A two-dimensional crystal of PbBi2Po4 (space group #166) (layer count 1) was studied in HSE, where its calculated E_g (direct) equals 1.200 eV and its direction-averaged hole mass m_h (harmonic mean) equals 0.223 m₀. Substitutional manganese on the aluminum site in RuAl2 (space group #139) (substituted fraction x = 1/32) was studied in HISS (remark: doubtful: the moment doesn't fit the electron count, so bands are partly filled on this k-mesh), where its calculated largest gap near E_F equals 0.450 eV, its calculated highest occupied to lowest unoccupied eigenvalue gap equals 0.000 eV, its total spin moment m_s of the cell equals 5 Bohr magnetons and its maximum local spin moment equals 4.332 Bohr magnetons. In experiments on undoped RuAl2 (Fddd), the band gap is 0.3 eV (polycrystal, 95% dense, Arrhenius fit of resistivity above 500 K). Within PET-OMat-S (machine-learned potential), Ta substituting for Mo in Nb2MoSi2 (space group P4/mbm) (1 in 6) is found to have a substitution energy of -0.50 eV. Within HSE, Mg6InAl (space group #123) is found to have an average DOS within approximately ±0.4 eV of the Fermi level of 0.367 states/eV per atom. Within LDA, a (100)-oriented CaMnNiP2 surface (space group #119) (5.7 Å thick) is found to have a calculated band gap of 0.00 eV. The (110) surface of Y4HfRh5 (space group P4/mmm) (7.0 Å film) was studied in HSE, where its average DOS within approximately ±0.2 eV of the Fermi level equals 0.523 states/eV per atom. Within GGA-PBEsol, Hf5ZrGa2O2 (space group #38) is found to have a calculated band gap of 0.00 eV. ScTe (space group #194) was studied in GGA-PBEsol, where its average DOS within approximately ±0.4 eV of the Fermi level equals 0.621 states/eV per atom.